Calculated properties

PET-OMAD-S (machine-learned potential) run on Ti₃Ir₃GeSi₂ in P-6, #174, -2% (0001) biaxial strain finished: mean atomic volume = 14.1 Å³/atom
LDA run on NiHg in Pm-3m, #221 finished: N(E) within ~0.2 eV of EF = 0.566 states/eV per atom, mean Fermi speed = 5.922 10⁵ m/s
PBE+U run on NaAlCrO₄ in P2₁3, #198 finished: mean atomic volume = 16.1 Å³/atom
PBE+D3(BJ) run on HfZrNbS₆ in P3m1, #156, +1.2% (0001) biaxial strain finished: cell parameter a = 3.562 Å, lattice constant c = 17.09 Å, D_calc = 4.905 g/cm³, mean nearest-neighbor separation = 2.528 Å, shortest S–neighbor distance in the first coordination shell = 2.514 Å, distance from S to its farthest first-shell neighbor = 2.544 Å
PBEsol run on CdZn₂O₃ in I-4m2, #119 (remark: doubtful: it includes the strain energy of another functional's geometry) finished: formation energy = -1.27 eV/atom
MACE-MPA-0 (machine-learned potential) run on CdHgSeTe in P3m1 finished: mean atomic volume = 33.9 Å³/atom
MACE-MPA-0 (machine-learned potential) run on SnGePb₃ in Cm, #8 finished: formation energy = 0.25 eV/atom
PBE run on NaFe6Ag4 in Fddd finished: largest single-site spin moment (m_max) = 2.740 μ_B
LDA run on Tm₄MgHgS₈ in F-43m, #216, in the Tm₄CdHgS₈ lattice finished: magnetization M = 0.54 μB per atom
PBE+D3(BJ) run on NaBiS₂ in I4₁/amd, #141 finished: relative energy vs. the R-3m polymorph = 21.77 meV atom⁻¹
LDA run on hexagonal WN in P-6m2, #187 finished: mean atomic volume = 9.9 Å³/atom [observed: volume 10.23 Å³/atom (diffraction)]
PBEsol run on TiPtSi in Pnma, -1.5% biaxial strain in the (001) plane finished: mean atomic volume = 14.3 Å³/atom
LAK run on CoNiAl₂ in P4/mmm, #123, +1.2% (100) biaxial strain finished: N(E) within ~0.2 eV of EF = 0.508 states/eV per atom, mean Fermi speed = 4.020 10⁵ m/s
PBE run on ZrTiN2O in Cm, at 10 GPa finished: harmonic average of the effective mass of holes over crystal directions = 0.854 m_0
r2SCAN run on Mg3Hg3Zn2Se8 in Cmm2, on the lattice of Cd3Hg3Zn2Se8 finished: G_Hill = 18.75 GPa, VRH Young's modulus = 49.46 GPa, νH = 0.319, speed of sound (longitudinal, polycrystalline) = 3.600 km s⁻¹, transverse elastic wave velocity in the polycrystal = 1.857 km s⁻¹
PBEsol run on HfWN2 in P3m1 finished: N(E) within ~0.2 eV of EF = 0.254 states/eV per atom, mean Fermi speed = 2.315 10⁵ m/s
PBEsol run on WTe2, sheet finished: work function Φ = 4.43 eV
PBE run on wurtzite InAs, -1.5% (0001) biaxial strain finished: ε⊥ (normal to the (0001) plane) = 0.794 %
LDA run on Sc₂InN₃ in C2/m, #12, +0.8% (001) biaxial strain finished: E_strain = 1.704 meV atom⁻¹, average in-plane normal stress (+ tensile, − compressive) = 3.378 GPa
PET-OMat-S (machine-learned potential) run on TaSnS₂ in P6₃/mmc, #194 finished: formation energy = -0.87 eV/atom
PBEsol run on ordered Sc₀.₅Al₀.₅N in P3m1, #156, in the ScGaN₂ lattice finished: frequency of the lowest Γ-point optical mode (negative values denote imaginary frequencies) = 202.4 cm⁻¹, direction-averaged optical dielectric constant = 5.960
LDA run on CSi3 in P21/m finished: calculated E_gap = 0.00 eV
PET-OMat-S (machine-learned potential) run on zinc-blende AlP in F-43m, #216 (remark: without LO-TO splitting) finished: highest phonon wavenumber at q = 0 (without LO–TO splitting) = 428 cm⁻¹ [observed: zone-centre TO phonon 54.6 meV (300 K)]
PET-OMAD-S (machine-learned potential) run on ScInBN₃ in P-3m1, #164 finished: frequency of the lowest Γ-point optical mode (negative values denote imaginary frequencies) = -533.8 cm⁻¹
rev-vdW-DF2 run on AlB₃N₄ in Pmm2, #25, P = 4.5 GPa finished: calculated E_gap = 2.52 eV
LDA run on Mn₂AsCl in P4mm, #99 finished: largest single-site spin moment (m_max) = 3.239 μ_B
SevenNet-0 (machine-learned potential) run on Ti₂V₂WMo in C2/m, #12 finished: G_Hill = 30.02 GPa, VRH Young's modulus = 84.98 GPa
r2SCAN run on CrWCuGa in P4mm, #99, P = 12 GPa finished: calculated E_gap = 0.00 eV
ADP (force field) run on hcp Cu in P63/mmc, -1.2% biaxial strain in the (11-20) plane (remark: without LO-TO splitting) finished: highest phonon wavenumber at q = 0 (without LO–TO splitting) = 276 cm⁻¹
r2SCAN run on Rb₂PtS₂ in Immm, #71, -2.4% strain applied along the [100] axis finished: calculated E_gap = 1.50 eV
LDA run on ordered SnS₀.₅Se₁.₅ in P3m1, #156 finished: mean atomic volume = 23.7 Å³/atom
PBEsol run on Y2AlGaO6 in R3 finished: formation energy = -2.96 eV/atom